In the lab, Ni (Fm-3m) shows a volume of 10.94 Å³/atom (293 K, diffraction). According to r²SCAN-L, nickel (space group Pm-3n) has a volume per atom of 10.9 Å³/atom.

At the r²SCAN+D3(BJ) level, Ge3S4Te2 (space group C2/m) shows a volume per atom of 24.3 Å³/atom.

At the vdW-DF-cx level, C12H36Cl12O6S6Tc3 (space group P-1) (at 3 GPa) shows a volume per atom of 11.3 Å³/atom.

At the SevenNet-0 (machine-learned potential) level, intermetallic Fe2Co3Pd4 (space group C2/m) (remark: doubtful: it relaxed to a cell whose proportions differ from the given one's by over 8%) shows a volume per atom of 13.4 Å³/atom.

According to HSE06, Ta5VRhSb (space group Pmm2) has a volume per atom of 17.2 Å³/atom.

At the HSE06 level, NaLiRaSnSe4 (space group I-4) (-2.4% biaxial strain in the (001) plane) shows a volume per atom of 28.8 Å³/atom.

According to HISS, intermetallic NiPd4In (space group Cmmm) (at 6 GPa) (remark: doubtful: it relaxed to a cell whose proportions differ from the given one's by over 8%) has a volume per atom of 14.7 Å³/atom.

In experiments on unstrained PdSe2 (Pbca), the volume is 21.20 Å³/atom (diffraction). At the HSEsol level, 1T-palladium diselenide (-1% uniaxial strain along [1-100]) shows a volume per atom of 19.1 Å³/atom.

According to PBEsol, the barium thallium niobium oxide Ba2TlNbO6 (space group R-3) has a volume per atom of 14.7 Å³/atom.

At the HSE12s level, V4ZnC2As (space group P-6m2) (+0.75% uniaxial strain along [11-20]) shows a volume per atom of 11.6 Å³/atom.

At the r²SCAN level, ordered Ga0.25Al0.75As0.5P0.5 (space group Pm) shows a volume per atom of 21.6 Å³/atom.

At the r²SCAN+D3(BJ) level, the niobium molybdenum selenide Nb2Mo3Se10 (space group Cm) (at 1 GPa) shows a volume per atom of 20.5 Å³/atom.

At the PBEsol level, the hafnium cobalt nickel germanide Hf4CoNi3Ge4 (space group I-42m) shows a volume per atom of 15.0 Å³/atom.

According to CHGNet 0.3.0 (machine-learned potential), RhCo3 (space group P-6m2) (+0.5% uniaxial strain along [0001]) has a volume per atom of 12.0 Å³/atom.

At the PBEsol level, intermetallic Fe5Pt6Pd (space group Cmmm) (spins ferromagnetic) shows a volume per atom of 13.7 Å³/atom.

At the r²SCAN level, intermetallic Nb5Mn (space group P4/mmm) shows a volume per atom of 16.7 Å³/atom.

According to PBEsol, Mg2ScZn (space group I4/mmm) has a volume per atom of 19.8 Å³/atom.

At the PET-OMat-S (machine-learned potential) level, intermetallic Ru2CuAl6 (space group C2/c) (-1% uniaxial strain along [010]) shows a volume per atom of 16.7 Å³/atom.

At the PBEsol level, intermetallic Fe2Co3Pt2Ni (space group Amm2) shows a volume per atom of 11.9 Å³/atom.

Experiment gives C4H4Cl2HgN2O (P21/c) at ambient pressure a volume of 13.60 Å³/atom (295 K, diffraction). At the r²SCAN+D3(BJ) level, C4H4Cl2HgN2O (space group P2_1/c) (at 6 GPa) shows a volume per atom of 10.7 Å³/atom.

At the mBEEF level, Mo2Au (space group I4/mmm) (at 10 GPa) shows a volume per atom of 15.1 Å³/atom.

According to SevenNet-0 (machine-learned potential), the barium zirconium sulfide Ba2Zr2S5 (space group P4/mmm) has a volume per atom of 26.4 Å³/atom.

At the rev-vdW-DF2 level, SnAu2H8 (space group P-1) (+0.8% uniaxial strain along [100]) shows a volume per atom of 11.5 Å³/atom.

At the r²SCAN level, intermetallic Ru2NiAl2 (space group I4mm) shows a volume per atom of 12.8 Å³/atom.